[TPSS] Fe2GaB2 (space group P2/m): D(E) averaged from about 0.4 eV below to about 0.4 eV above EF = 0.363 states/eV per atom, spin polarization near the Fermi level = -5.08 %, maximum site-projected spin moment = 1.419 Bohr magnetons
[LDA (VWN)] IrSiGe (space group Pmn21): D(E) averaged from about 0.4 eV below to about 0.4 eV above EF = 0.384 states/eV per atom
[HISS] tetragonal intermetallic Ti2RhPt (space group #123): D(E) averaged from about 0.4 eV below to about 0.4 eV above EF = 0.611 states/eV per atom, highest zone-center phonon frequency of the computed cell = 325.9 cm⁻¹
[DFT-LDA] monoclinic intermetallic AgSn2Bi3 (space group #9): D(E) averaged from about 0.4 eV below to about 0.4 eV above EF = 0.247 states/eV per atom
[HSE06 hybrid DFT] orthorhombic hafnium titanium nitride HfTiN (space group #65): D(E) averaged from about 0.4 eV below to about 0.4 eV above EF = 0.341 states/eV per atom, highest zone-center phonon frequency of the computed cell = 609.0 cm⁻¹, ΔH_mix relative to Ti2N (P42/mnm) and Hf2N (P42/mnm) = 17.52 meV per atom
[DFT (PBEsol)] orthorhombic intermetallic Sc6Ir3CuAg2 (space group #71): D(E) averaged from about 0.4 eV below to about 0.4 eV above EF = 0.612 states/eV per atom, G_VRH = 42.30 GPa, polycrystalline Young's modulus (Hill) = 114.9 GPa, highest zone-center phonon frequency of the computed cell = 280.9 cm⁻¹, ΔH_mix relative to Sc2IrCu (Fm-3m) and Sc2IrAg (Fm-3m) = 0.790 meV per atom, Poisson's ratio (Voigt–Reuss–Hill average) = 0.359
[mBEEF] Ba2SrAu3O6 (space group C2/m): D(E) averaged from about 0.4 eV below to about 0.4 eV above EF = 1.152 states/eV per atom
[TM] hexagonal copper sulfide CuS (space group #186): D(E) averaged from about 0.4 eV below to about 0.4 eV above EF = 0.794 states/eV per atom
[r2SCAN+rVV10] tetragonal intermetallic VMn2Ga (space group #139) (remark: doubtful): D(E) averaged from about 0.4 eV below to about 0.4 eV above EF = 0.470 states/eV per atom, spin polarization near the Fermi level = 3.79 %, maximum site-projected spin moment = 3.439 Bohr magnetons [experimental value: VMn2Ga (Fm-3m): ordered moment = 1.28 μB (for Mn, with roughly 8% anti-site disorder, at 6 K, by neutron diffraction)]
[vdW-DF3-opt2] orthorhombic CuPSe (space group #62): D(E) averaged from about 0.4 eV below to about 0.4 eV above EF = 0.205 states/eV per atom
[DFT (PBEsol)] tetragonal cobalt silicide CoSi2 (space group #140), at the lattice parameters of CoGe2: D(E) averaged from about 0.4 eV below to about 0.4 eV above EF = 0.431 states/eV per atom, highest zone-center phonon frequency of the computed cell = 328.7 cm⁻¹
[HISS] tetragonal nickel antimonide Ni3Sb (space group #139) (remark: doubtful: it relaxed to a cell whose proportions differ from the given one's by over 8%): D(E) averaged from about 0.4 eV below to about 0.4 eV above EF = 0.397 states/eV per atom
[DFT-LDA] tetragonal intermetallic PdIn2 (space group #140): D(E) averaged from about 0.4 eV below to about 0.4 eV above EF = 0.391 states/eV per atom
[r2SCAN meta-GGA] Cs2CoCl6 (space group Fm-3m) (remark: doubtful: the run may have ended in a false, metastable or unconverged electronic or spin state): D(E) averaged from about 0.4 eV below to about 0.4 eV above EF = 1.034 states/eV per atom, spin polarization near the Fermi level = -49.61 %
[r2SCAN-L] TaNbMoMn (space group Imm2): D(E) averaged from about 0.4 eV below to about 0.4 eV above EF = 0.678 states/eV per atom
[HSE06 hybrid DFT] Y2AgAuTe (space group Amm2): D(E) averaged from about 0.4 eV below to about 0.4 eV above EF = 0.688 states/eV per atom, ΔH_mix relative to Y2Ag2Te (P-6m2) and Y2Au2Te (P-6m2) = -1.917 meV per atom
[rVV10] PdTaNbS4Se2 (space group Cm): D(E) averaged from about 0.4 eV below to about 0.4 eV above EF = 0.178 states/eV per atom, highest zone-center phonon frequency of the computed cell = 358.1 cm⁻¹, ΔH_mix relative to PdTa2S4Se2 (C2/m) and PdNb2S4Se2 (C2/m) = -0.190 meV per atom
[DFT-LDA] Al3Bi2SbO6 (space group C2/m): D(E) averaged from about 0.4 eV below to about 0.4 eV above EF = 0.145 states/eV per atom, highest zone-center phonon frequency of the computed cell = 614.1 cm⁻¹
[SCAN+rVV10] Ge2Sn3Si2C (space group Amm2): D(E) averaged from about 0.4 eV below to about 0.4 eV above EF = 0.258 states/eV per atom
[DFT (PBEsol)] triclinic intermetallic Sr2ZnAlIn2 (space group #1): D(E) averaged from about 0.4 eV below to about 0.4 eV above EF = 0.406 states/eV per atom, highest zone-center phonon frequency of the computed cell = 241.2 cm⁻¹
[DFT (PBEsol)] CuPd3Ni4 (space group R-3m): D(E) averaged from about 0.4 eV below to about 0.4 eV above EF = 1.393 states/eV per atom, spin polarization near the Fermi level = -53.28 %, G_VRH = 85.39 GPa, polycrystalline Young's modulus (Hill) = 225.0 GPa, elastic stiffness constant C11 = 339.2 GPa, elastic stiffness constant C12 = 148.8 GPa
[DFT-LDA] orthorhombic scandium cobalt iridium boride ScCoIr2B2 (space group #66), biaxially strained by +2% in the (010) plane: D(E) averaged from about 0.4 eV below to about 0.4 eV above EF = 0.491 states/eV per atom
[DFT-LDA] monoclinic intermetallic CaIn4Bi2 (space group #12): D(E) averaged from about 0.4 eV below to about 0.4 eV above EF = 0.468 states/eV per atom
[HSE06 hybrid DFT] orthorhombic strontium copper oxide SrCu2O3 (space group #65), under 5 GPa: D(E) averaged from about 0.4 eV below to about 0.4 eV above EF = 0.230 states/eV per atom